Computed values

1. NbMo2ReS8 [Imm2]: PET-MAD-S 1.6+D3(BJ) (machine-learned potential) energy of formation -1.05 eV/atom
2. ordered As2S1.5Se1.5, nanosheet: TPSS (remark: doubtful) electron affinity 4.69 eV
3. RbLaS2 [R-3m, no. 166], -1% (0001) biaxial strain: PBE volume 30.7 Å³/atom; vs experiment: unstrained RbLaS2 (R-3m): volume = 30.54 Å³/atom (293 K, diffraction)
4. MnTlOF3 [P21, no. 4]: PBE+U lattice constant a 5.752 Å, lattice constant b 5.025 Å, lattice constant c 6.454 Å, β of the conventional cell 105.6 °
5. cubic NbN: PW91 density of states within about 0.2 eV of the Fermi level 0.481 states/eV per atom
6. MgCu4Sn [F-43m, no. 216]: optB88-vdW (remark: doubtful) density of states within about 0.2 eV of the Fermi level 0.147 states/eV per atom
7. rock-salt LaS [Fm-3m]: PBEsol volume 24.5 Å³/atom; vs experiment: volume = 24.24 Å³/atom (diffraction)
8. ordered MgSe0.5Te0.5 [R3m, no. 160]: PBE0 theoretical band gap 3.26 eV
9. YGaAlN3 [Cm, no. 8], under uniaxial strain of +1.5% in the [001] direction, other dimensions fixed: PBE energy relative to the unstrained cell 1.917 meV/atom, uniaxial stress, positive in tension 3.446 GPa
10. CdSSe4 [Pmn21, no. 31]: LDA hole mass (harmonic mean over directions) 0.419 m_e
11. Ir2NiAg2Cu7 [Pmm2, no. 25]: MACE-MPA-0 (machine-learned potential) volume 13.4 Å³/atom
12. SnC3O8 [C2, no. 5]: SevenNet-l3i5+D3(BJ) (machine-learned potential) energy of formation -1.03 eV/atom